DFT results

rhombohedral Al2CS (No. 160), (11-20) surface plane, t_film = 5.2 Å; HSE06 (remark: doubtful: the step to a band edge, which was taken from another method's bands, may not hold here); electron affinity: 4.1 eV
rhombohedral Y2O3 (No. 167), (0001) surface plane, t_film = 14.9 Å; HSE06@PBE; electron affinity: 1.0 eV; vs lab value: Y2O3 (Ia-3): electron affinity 1.84 eV
CdI2-type MgBr2 (No. 164), nanosheet, 2 layers thick; HSE06@PBE; electron affinity: 2.3 eV
Ga6Te2SeS3, nanosheet; LDA; electron affinity: 4.1 eV
monoclinic HfTiAs2Br2 (No. 6), nanosheet, 2 layers thick; LDA (remark: doubtful); electron affinity: 3.7 eV
4H-Ge, (0001) surface plane, 6.7 Å slab, dangling bonds saturated with H; HSE06; electron affinity: 3.7 eV
rhombohedral AgTlSe2 (No. 160), (11-20) surface plane, t_film = 4.3 Å; PBEsol+D3(BJ); electron affinity: 4.5 eV
trigonal CdZnS2 (No. 156), (11-20) surface plane, t_film = 3.9 Å; PBE+D3(BJ); electron affinity: 3.5 eV
Sr2NF (R-3m), (11-20) surface, 5.7 Å film; AM05 (remark: doubtful: the pseudopotential, basis or grid may have caused an error); electron affinity: 1.1 eV
Sr2ZnWO6 (P21/c), (010) surface, 8.4 Å film; PBE0@PBE; electron affinity: 2.6 eV
Sc5AlN6 (C2/m), (100) surface, 13.2 Å film; PBE; electron affinity: 3.3 eV
monoclinic LiCuO2 (No. 12), (100) surface plane, t_film = 10.0 Å; WC; electron affinity: 5.8 eV
monoclinic Pt3S2Se4 (No. 12), nanosheet, 2 layers thick; LDA; electron affinity: 4.9 eV
AlAs, (110) surface plane, t_film = 10.1 Å; LAK; electron affinity: 4.3 eV; vs lab value: AlAs (zincblende, F-43m): electron affinity 3.51 eV (298 K)
monoclinic AgCu2Al3O6 (No. 12), (100) surface plane, t_film = 12.9 Å; PBE+D3; electron affinity: 5.0 eV
monoclinic InSe (C2/m), sheet, 2 layers; PBE+D3; electron affinity: 3.9 eV; vs lab value: InSe (layered, R3m): electron affinity 4.45 eV (few layers)
rhombohedral GeSb2Se2Te2 (No. 160), nanosheet, layer number N = 1; PBE+rVV10L (remark: doubtful); electron affinity: 5.4 eV
SnSiGe2 (R3m), (11-20) surface, 8.4 Å film, hydrogen-capped; optB86b-vdW; electron affinity: 3.8 eV
KCl, (110) surface slab, ca. 9 Å thick, outermost potassium exchanged for sodium; PBE; electron affinity: 2.3 eV
hieratite (K2SiF6), (110) surface plane, t_film = 8.6 Å; LDA; electron affinity: 1.8 eV
rhombohedral B2O3 (No. 167), nanosheet, 3 layers thick; LDA; electron affinity: 2.9 eV
trigonal SnSiC2 (No. 156), (11-20) surface plane, t_film = 6.7 Å; PBE; electron affinity: 4.4 eV
AlBN2, (11-20) surface slab, ≈7-Å-thick layer with the outermost Al substituted by In, indices in the ordered crystal's lattice basis; PBEsol; electron affinity: 3.4 eV
TiSn2S6, nanosheet; PBE; electron affinity: 5.8 eV